DFT results

Formula; Symmetry; Case; lab value; Theory; Remark; Result
C2H6Zn; P21/c, monoclinic; -; -; SCAN+rVV10; doubtful; directionally averaged hole effective mass (harmonic mean) 2.462 m₀
Lu2C; R-3m, rhombohedral; cell parameters taken from Y2C; -; vdW-DF-cx+U; -; "electronic DOS in a window of about ±0.2 eV centered on the Fermi energy 0.749 states/eV per atom; average v_F 2.289 10⁵ m/s"
ordered Cd0.5Zn0.5S; P3m1, trigonal; -; -; PBE0@PBE; -; calculated minimum direct band gap 3.136 eV
BiSbSi2O7; C2; -; -; MACE-MPA-0 (machine-learned potential); -; E_f -2.25 eV/atom
Ta5Mo; Cmmm; -; -; EAM (force field); -; B_0 202 GPa
Sn2Si4C3Ge3; Pmm2, orthorhombic; +1% (010) biaxial strain; -; MACE-MPA-0 (machine-learned potential); -; cell volume per atom 17.9 Å³ per atom
TiIr2; Fd-3m; -; -; HSE06; -; calculated bandgap 0.00 eV
MgHgZn3Se5; Imm2; -; -; PBEsol; -; directionally averaged hole effective mass (harmonic mean) 0.246 m₀
9R-zinc sulphide; -; -; ZnS (P63mc): volume = 19.81 Å³/atom (diffraction); MS2; -; cell volume per atom 19.5 Å³ per atom
C31H19N3; Cc; -1% biaxial strain in the (001) plane; -; PET-OMAD-S+D3(BJ) (machine-learned potential); -; "E_strain 0.020 meV/atom; mean in-plane stress (negative in compression) -0.109 GPa"
Sr4AuCd3; Pmm2; -; -; r2SCAN+rVV10; -; cell volume per atom 33.2 Å³ per atom
AlRu2B2; Cmmm, orthorhombic; cell parameters taken from Fe2AlB2; -; PBEsol; -; "mean NN distance 2.013 Å; ⟨d⟩ from the Ru site to its 6 NNs 2.192 Å"